Simulation summary

Compound	Symmetry	Case	Method	Result	experimental value
Co2MgCaSi2	P-3m1, #164	-	vdW-DF2	density of electronic states g(E) within roughly 0.2 eV on either side of the Fermi level 0.580 states/eV per atom; spin polarization around the Fermi energy -16.80 %; highest spin moment of any atom 0.324 μB	-
CoFe2LuC	P4/mmm, #123	-	r2SCAN meta-GGA	average volume per atom 13 A^3/atom	-
Mg2HgSeTe2	C222, #21	-	r2SCAN meta-GGA	direction-averaged hole mass mh (harmonic mean) 0.415 m₀	-
Cu2PtSc2	I4/mmm, #139	uniaxial strain ε = -2.4% along [110]	DFT (PBEsol)	density of electronic states g(E) within roughly 0.2 eV on either side of the Fermi level 0.387 states/eV per atom; E(ε) − E(0) 5.468 meV per atom; uniaxial tensile stress (negative in compression) -4.631 GPa	-
antiperovskite Ca3SnO	Pm-3m	+1.5% uniaxial strain along [111]	r²SCAN-L	average volume per atom 22 A^3/atom	unstrained Ca3SnO (Pm-3m): volume 22.59 Å³/atom (diffraction)
FeAlSn	I4mm	-	MN15-L	magnetization M 0.4 μB per atom	-
ZnAu4Zr2Y	R-3m, #166	-	r2SCAN meta-GGA	average volume per atom 20 A^3/atom	-
GaIn4As4P	R3m, #160	-	PET-OMAD-S (machine-learned potential)	average volume per atom 27 A^3/atom	-